First-principles data

WC gives delta-WN (+2.25% shear strain between [0001] and [1-100]) a density of electronic states g(E) within roughly 0.2 eV on either side of the Fermi level of 0.510 states/eV per atom and an average Fermi velocity of 7.083 10⁵ m/s.
PET-MAD-S 1.6 (machine-learned potential) gives TiHf$_{2}$N$_{2}$ [R3m, No. 160] a formation energy of -1.5 eV/atom.
r²SCAN+D4 predicts that CdZnLa$_{2}$Cs$_{2}$Se$_{6}$ [Amm2, No. 38] has a hole effective mass (harmonic mean over directions) of 0.724 m₀.
DFT-PBEsol gives Zn$_{2}$Sc [P6/mmm, No. 191] (-1% biaxial strain in the (0001) plane) a lowest Γ-point phonon frequency excluding acoustic modes (imaginary reported as negative) of 115.2 cm⁻¹.
DFT-r2SCAN predicts that AlZn$_{2}$Sc$_{3}$Mg$_{3}$ [P$\bar{6}$2m, No. 189] (remark: doubtful) has a density of electronic states g(E) within roughly 0.2 eV on either side of the Fermi level of 0.648 states/eV per atom.
DFT-r2SCAN gives Rh$_{3}$ScB$_{2}$ [P6/mmm, No. 191] a formation energy of -0.7 eV/atom.
GW (G₀W₀@PBE) predicts that rock-salt CaTe [Fm$\bar{3}$m, No. 225] (-3.6% biaxial strain in the (001) plane, other dimensions held) has a calculated band gap of 2.4 eV. As measured, unstrained CaTe (Fm-3m) has an optical gap of 4.1 eV.
DFT-HSE06 predicts that Sc$_{2}$C [P$\bar{3}$m1, No. 164] (+1% biaxial strain in the (0001) plane, other dimensions held) has a density of electronic states g(E) within roughly 0.2 eV on either side of the Fermi level of 0.549 states/eV per atom, an average Fermi velocity of 2.735 10⁵ m/s, an energy relative to the unstrained structure of 2.909 meV atom⁻¹ and an average in-plane stress (tensile positive) of 2.550 GPa.
DFT-r2SCAN predicts that ZnIrBa$_{2}$N [P4/mmm, No. 123] has a lowest Γ-point phonon frequency excluding acoustic modes (imaginary reported as negative) of 33.35 cm⁻¹.
r²SCAN+D3(BJ) gives SnZrHfS$_{6}$ [R3, No. 146] (at 2 GPa) a calculated direct band gap of 1.307 eV.
PET-OMAD-S (machine-learned potential) predicts that ZrMoCN [P31m] has a lowest Γ-point phonon frequency excluding acoustic modes (imaginary reported as negative) of 192.2 cm⁻¹.
SevenNet-l3i5 (machine-learned potential) gives Sr3In4O9 [R32] a cell volume per atom of 15 Å³ per atom.
DFT-r2SCAN gives ZnCuNb [Cmcm, No. 63] a cell volume per atom of 14 Å³ per atom.
GFN1-xTB (tight binding) predicts that MoW$_{3}$S$_{5}$Se$_{3}$ [P3m1, No. 156] (-0.8% uniaxial strain along [11-20]) (remark: doubtful: it relaxed to a cell whose proportions differ from the given one's by over 8%) has an energy relative to the unstrained structure of 0.639 meV atom⁻¹ and a uniaxial normal stress (compression negative) of -1.453 GPa.
DFT-PBEsol predicts that SnCoMn$_{2}$ [F$\bar{4}$3m, No. 216] (+2.4% uniaxial strain along [111], other dimensions held) (remark: doubtful) has a density of electronic states g(E) within roughly 0.2 eV on either side of the Fermi level of 1.094 states/eV per atom, an average Fermi velocity of 1.062 10⁵ m/s, a DOS spin polarization near E$_{F}$ of 75.88 %, a maximum site-projected spin moment of 3.048 μ_B, an energy relative to the unstrained structure of 6.112 meV atom⁻¹ and a uniaxial normal stress (compression negative) of 6.170 GPa.
DFT-r2SCAN predicts that IrCoGe$_{2}$ [Pmn2$_{1}$, No. 31] has a cell volume per atom of 14 Å³ per atom.
EAM (force field) gives Pt$_{2}$Ta$_{5}$Ti [P$\bar{4}$m2, No. 115] a modulus of rigidity (Hill average) of 45.94 GPa, a Hill-averaged Young's modulus of 126.2 GPa, an elastic stiffness coefficient c$_{11}$ of 288.8 GPa, an elastic stiffness coefficient c$_{12}$ of 105.7 GPa, an elastic stiffness coefficient c$_{13}$ of 106.2 GPa and an elastic stiffness coefficient c$_{33}$ of 286.7 GPa.
TM predicts that VNb$_{2}$HfC$_{4}$ [P4/mmm, No. 123] has a density of electronic states g(E) within roughly 0.2 eV on either side of the Fermi level of 0.419 states/eV per atom.
SG4 predicts that cubic perovskite CsYbCl3 [Pm-3m] (+0.8% uniaxial strain along [110]) (remark: without LO-TO splitting) has a highest Γ-point phonon frequency of 232 cm⁻¹.
rSCAN predicts that RuNiSrSi$_{2}$ [F222, No. 22] has a density of electronic states g(E) within roughly 0.4 eV on either side of the Fermi level of 0.394 states/eV per atom.
DFT-r2SCAN gives TiKCsF$_{6}$ [P312, No. 149] (remark: doubtful: two programs disagree under PBEsol) a lattice parameter c of 5.773 Å.
RS-DDH+SOC predicts that Ga$_{2}$BaH$_{6}$ [R3m, No. 160] has a calculated band gap of 4.3 eV.
DFT-PBEsol predicts that Ir$_{5}$W [Cmmm, No. 65] has a formation energy of -0.2 eV/atom.
DFT-r2SCAN gives GaAuCa$_{2}$ [Fm$\bar{3}$m, No. 225] a ρ(300 K) of 14 uOhm cm.